Calculated properties

| Crystal | Symmetry | Case | Method | Remark | Result | observed |
|---|---|---|---|---|---|---|
| AuPd2V | P4/mmm, #123 | - | rSCAN | - | density of states within about 0.2 eV of the Fermi energy 0.839 states/eV per atom; mean carrier speed at the Fermi energy 4.286 10⁵ m/s | - |
| ordered Cs1.5Rb0.5N3Br | P4, #75 | - | r2SCAN+D3(BJ) | - | calculated Eg^dir 4.627 eV | - |
| MgCaS2 | P4/mmm, #123 | - | DFT (LDA) | - | Debye temperature from elastic constants 516.3 K | - |
| BaCaS2 | R-3m | - | DFT-PBEsol | - | average volume per atom 27 A^3/atom | - |
| Al2ZnSe4 | P-42m, #111 | uniaxial [110] strain of +1.5% | SevenNet-l3i5 (machine-learned potential) | - | average volume per atom 25 A^3/atom | unstrained Al2ZnSe4 (I-4): volume 23.58 Å³/atom (diffraction) |
| Zn2BeMgTe4 | R3m, #160 | - | DFT-PBEsol | - | average volume per atom 28 A^3/atom | - |
| Na3As-type Li3P | - | pressure: 12 GPa | HSE06@PBE | - | calculated Eg^dir 2.777 eV | - |
| PtK2S2 | Immm, #71 | - | PET-OMAD-S (machine-learned potential) | - | average volume per atom 24 A^3/atom | volume 23.82 Å³/atom (diffraction) |
| ZrTiGe2Sb2 | P4mm | - | rSCAN | - | density of states within about 0.2 eV of the Fermi energy 0.380 states/eV per atom | - |
| Al2Si2O7 | C2/m | - | DFT-r2SCAN | - | a-axis lattice constant 6.010 Å; b lattice parameter 7.964 Å; unit cell dimension c 4.630 Å; density 3.431 g/cm3; mean nearest-neighbour (NN) spacing 1.664 Å; conventional-cell β 104.0 ° | Al2Si2O7 (metakaolinite): density 2.6 g/cm³ (298 K) |
| W3Ti2TaC3 | P3m1, #156 | - | DFT-PBEsol | - | formation enthalpy -0.5 eV/atom | - |
| IrNiCu4 | P4/mmm | - | SevenNet-l3i5 (machine-learned potential) | - | formation enthalpy 0.1 eV/atom | - |
| Pt3Pd3Co2 | Fmmm, #69 | - | DFT-r2SCAN | - | mean interatomic distance between palladium and its 12 nearest neighbouring atoms 2.727 Å | - |
| Si2CGe | P-4m2, #115 | - | DFT (LDA) | doubtful: it includes the strain energy of another functional's geometry | formation enthalpy 0.3 eV/atom | - |
| MnMoNbTa | Imm2, #44 | - | DFT-PBEsol | - | density of states within about 0.4 eV of the Fermi energy 0.652 states/eV per atom | - |
| PtGdLiGe2 | I-4m2, #119 | - | DFT-PBEsol | - | density 9.574 g/cm3; mean nearest-neighbour (NN) spacing 2.594 Å; a-axis lattice constant 4.054 Å; unit cell dimension c 10.65 Å; average nearest-neighbor distance at the 8-coordinate Li site 2.677 Å | - |